AM05 gives a (001)-oriented surface of CrB-type BaPb (9.6 Å film) a density of states within about 0.2 eV of the Fermi level of 0.938 states/eV per atom.
PW91 gives a (110)-oriented surface of NbP (I41md) (4.7 Å film) (remark: doubtful: it includes the strain energy of another functional's geometry) a surface energy of 1.96 J/m2.
GGA-PBEsol gives a neutral missing Nb atom in YNbO4 (P2/c) (24-atom cell) a net spin moment of the cell of 5 μB.
Experiment gives bulk SnSe (orthorhombic layered (GeS type), Pnma) a band gap of 0.8 eV (single crystal, 300 K, optical reflectance). r2SCAN meta-GGA predicts that a (110)-oriented surface of rock-salt SnSe (Fm-3m) (14.7 Å film) has a calculated band gap of 0.00 eV.
GGA-PBEsol gives a (001)-oriented surface of B1 ZrN (20.5 Å film) a density of states within about 0.2 eV of the Fermi level of 0.344 states/eV per atom.
HSE06@PBE predicts that a 2D sheet of claudetite I (As2O3) (1 layer) has an ionization energy of 6.90 eV.
rigid-ion Morse (force field) predicts that a (100)-oriented surface of ordered Mg0.5Zn0.5O (C2/m) (19.3 Å film) has a surface energy of 1.06 J/m2.
PET-OMat-S (machine-learned potential) gives a neutral missing Cd atom in Cd3ZnSSe3 (R3m) (32-atom cell, from the pure elements) a formation energy of 3.24 eV.
r2SCAN meta-GGA predicts that Hf substituting for Ti (site 2 of 2) in Ti3VSi8 (C222) (1 in 6) (remark: doubtful: it includes the strain energy of another functional's geometry) has a substitution energy of 0.34 eV.
r2SCAN meta-GGA predicts that a (110)-oriented surface of half-Heusler TiNiSi (9.9 Å film) (remark: doubtful: it includes the strain energy of another functional's geometry) has a surface energy of 2.56 J/m2.
GGA-PBE gives neutral N at an interstitial site in marcasite-type RuSb2 (under +0.8% of biaxial strain in the (001) plane, 24-atom cell) a largest shift of a host atom of 0.520 Å.
When WS2 (R3m) is measured, the ionisation energy is 5.74 eV (film, 1 layer). GGA-PBE gives a 2D sheet of rhombohedral WS2 (5 layers) (remark: doubtful) an ionization energy of 5.00 eV.
PBE+D4 predicts that substitutional P on the S site in a sheet of In6TeSe3S2 (1 in 6) (remark: doubtful) has an electron affinity of 5.58 eV.
PBE+U predicts that substitutional Ga on the Zn site in perovskite KZnF3 (Pm-3m) (25% Ga) (remark: doubtful) has a net spin moment of the cell of 0.406 μB and a largest spin moment on one atom of 0.089 μB.
mBJ predicts that substitutional Sn on the Bi site in ScBi2AlO6 (R-3) (1 in 8) (remark: doubtful) has a calculated widest gap near the Fermi level of 1.282 eV.
SCAN gives a (110)-oriented surface of 3C-SiC (4.6 Å film, hydrogen-capped) (remark: doubtful: it includes the strain energy of another functional's geometry) a surface energy relative to the bulk and H2 molecules of -0.077 J/m².